Computed values

BaAlGeH in #156, external pressure of 2 GPa | PBEsol on HSE06 bands+SOC | orientation-averaged electron mobility at 300 K: 154.5 cm2/V·s | in-plane (basal) electron mobility at 300 K: 200.7 cm2/V·s | μ_n (∥ c, T = 300 K): 62.08 cm2/V·s | μ_h (300 K, directional average): 184.2 cm2/V·s | hole mobility within the (001) plane at 300 K: 227.6 cm2/V·s | out-of-plane (c-axis) hole mobility at 300 K: 97.39 cm2/V·s
hcp Hf, applied [0001]–[11-20] shear of +3% | PBEsol | lowest Γ-point phonon frequency excluding acoustic modes (imaginary reported as negative): 76.09 cm-1 | electron-phonon coupling constant λ: 0.436 | electronic MFP λ_e (T = 300 K): 4.697 nm [measured: unstrained Hf (P63/mmc): electron–phonon coupling constant = 0.34 (empirical, from tunnelling, Tc and specific heat)]
CsCl-type CsBr in Pm-3m | GW (G0W0@PBE) | calculated band gap: 6.69 eV [measured: band gap = 7.3 eV]
Ga in Cmce, at 5 GPa | PBE (remark: without LO-TO splitting) | highest Γ-point phonon frequency: 256 cm-1 [measured: Ga (Cmce) at ambient pressure: highest zone-centre phonon = 246 cm⁻¹ (Raman scattering)]
CaGa in #63 | PBEsol | density of electronic states g(E) within roughly 0.2 eV on either side of the Fermi level: 0.465 states/eV per atom | ⟨v_F⟩: 5.497 10⁵ m/s | shear modulus (VRH average): 27.65 GPa | isotropic Young's modulus in the Voigt–Reuss–Hill (VRH) scheme: 67.43 GPa | ν (Hill average): 0.219 | longitudinal sound speed in the polycrystalline material: 4.571 km/s
KTaO3 in Pm-3m, +0.75% biaxial strain in the (001) plane | rev-vdW-DF2 | calculated minimum direct energy gap: 2.842 eV [measured: unstrained KTaO3 (Pm-3m): smallest direct gap = 4.35 eV (single crystal, spectroscopic ellipsometry)]
Ta3HfC4 in #221 | PBEsol | V/N: 11.2 Å³ per atom
CsCl-type HfRu, lattice fixed to that of LuRu | PBEsol | mean nearest-neighbor separation: 2.849 Å | avg. NN distance at the Hf site (8 neighbors): 2.849 Å
Hf4C3N in #221 | PBEsol | ρ: 13.19 g/cm³ | mean nearest-neighbor separation: 2.291 Å | unit-cell edge length a: 4.582 Å | mean interatomic distance between carbon and its 6 nearest neighbouring atoms: 2.291 Å | mean interatomic distance between nitrogen and its 6 nearest neighbouring atoms: 2.291 Å
ZrWN in #129 | HSEsol | calculated band gap: 0.00 eV
zincblende BeSe | PBEsol | V/N: 16.9 Å³ per atom
cubic GaP, external pressure of 1.5 GPa | PBE | harmonic mean of the directional hole effective masses: 0.219 m₀ [measured: GaP (F-43m) at ambient pressure: hole mass = 0.6 m_e (single value)]